Calculated properties

Formula  Symmetry  Functional  Volume [Å³/atom]  measured
CrCl2  Pnnm  optB88-vdW  22.2  volume 22.88 Å³/atom (diffraction)